With PET-OMat-S (machine-learned potential), we obtain for PdCoGaAl (P4mm) (at 6 GPa) a volume of 13 Å³/atom.
Calculations on rhombohedral Al2GaInO6 (R3, #146) (+1% biaxial strain in the (0001) plane) with MACE-MPA-0 (machine-learned potential) yield a volume of 10 Å³/atom.
With GGA-PBEsol, we obtain for MnFe2 (Fmmm) a density of states within about 0.2 eV of the Fermi level of 1.193 states/eV per atom, a mean Fermi velocity of 3.037 10⁵ m/s, a spin polarisation near the Fermi level of 42.69 % and a largest spin moment on one atom of 2.037 μB.
With GGA-PBE, we obtain for Cr3Te2Se (P-6m2) (remark: doubtful: it includes the strain energy of another functional's geometry) a formation energy of -0.1 eV/atom.
With r²SCAN+SOC, we obtain for orthorhombic HfGeSi (Fdd2, #43) (on the lattice of TiGeSi) a density of states within about 0.2 eV of the Fermi level of 0.257 states/eV per atom.
With optB88-vdW, we obtain for CoCu (P-6m2) a density of states within about 0.2 eV of the Fermi level of 1.032 states/eV per atom, a mean Fermi velocity of 3.046 10⁵ m/s, a spin polarisation near the Fermi level of -66.40 % and a largest spin moment on one atom of 1.513 μB.
With LDA, we obtain for a sheet of CaCl2 an ionization potential of 8.3 eV.
With GGA-PBE, we obtain for Mn6Pd7Al13 (R-3) a volume of 14 Å³/atom.
With GGA-PBE, we obtain for γ-lithium arsenate (Pnma, #62) (-1.5% biaxial strain in the (001) plane) a volume of 11 Å³/atom.
With PBE+D3(BJ), we obtain for InSb3Se6 (R3m) a density of 6.110 g/cm³, a mean distance to the nearest neighbour of 2.803 Å, a lattice constant a of 4.019 Å, a lattice constant c of 55.61 Å and a mean distance from the Se site to its first shell of neighbours of 2.866 Å.
When unstrained AgF2 (alpha-AgF2, Pbca) is measured, the band gap is 2.2 eV (ceramic, spectroscopic ellipsometry). With LDA, we obtain for α-silver(II) fluoride (+2% biaxial strain in the (001) plane) a calculated band gap of 0.0 eV.
Calculations on tetragonal TiZnCu2S4 (I-42m, #121) with vdW-DF-cx yield a bulk modulus of 87 GPa.
Experiment gives SbO2 (C2/c) a = 12.057, b = 4.835, c = 5.384 Å (single crystal, single-crystal X-ray diffraction, on the paper's own axes). Experiment gives SbO2 (cervantite, Pna21) a density of 6.64 g/cm³. With GGA-PBEsol, we obtain for clinocervantite (antimony tetroxide) a lattice constant a of 12.06 Å, a lattice constant b of 4.877 Å, a lattice constant c of 5.402 Å, a density of 6.655 g/cm³, a mean distance to the nearest neighbour of 2.011 Å and a β of the conventional cell of 105.0 °.
Calculations on tetragonal AlGaSb2 (P-4m2, #115) (at 1 GPa) with HSE06@PBE yield a calculated band gap of 0.9 eV.
With LDA, we obtain for trigonal SnMo3S5Se3 (P3m1, #156) (remark: doubtful: it includes the strain energy of another functional's geometry) a formation energy of -0.7 eV/atom.
Calculations on NbAg (Cmmm) (on the lattice of MoAg) with PBEsol+SOC (remark: doubtful) yield a mean Fermi velocity of 5.852 10⁵ m/s.
Calculations on CdCr2P2O10 (Fddd) with PBE+U yield a formation energy of -2.3 eV/atom.
Calculations on rhombohedral TaGdP2Cl2 (R-3m, #166) with LDA+U yield a largest spin moment on one atom of 6.889 μB.
Calculations on hexagonal Co3Ti3Ge2Si (P-6, #174) (+1.5% shear strain between [11-20] and [1-100]) with GGA-PBEsol yield a mean distance to the nearest neighbour of 2.395 Å, a shortest distance from Co to its first shell of neighbours of 2.282 Å and a longest distance from Co to its first shell of neighbours of 2.701 Å.
With PBE+D3, we obtain for monoclinic In6Te2Se3S (Cm, #8) (-4.5% biaxial strain in the (010) plane) a calculated band gap of 0.2 eV.
With r²SCAN, we obtain for tetragonal AlScN2 (P4/mmm, #123) a volume of 10 Å³/atom.
With GGA-PBE, we obtain for cubic In4ZnCdO8 (F-43m, #216) (+0.75% uniaxial strain along [001]) (remark: doubtful) a hole mass (harmonic mean over directions) of 2.840 m_e.
With GGA-PBEsol, we obtain for monoclinic GaMgSe2I (P2/m, #10) a density of 4.620 g/cm³, a mean distance to the nearest neighbour of 2.615 Å, a lattice constant a of 4.607 Å, a lattice constant b of 3.731 Å, a lattice constant c of 8.047 Å and a β of the conventional cell of 100.0 °.
Calculations on FeB-type CuY with GGA-PBE yield a volume of 21 Å³/atom.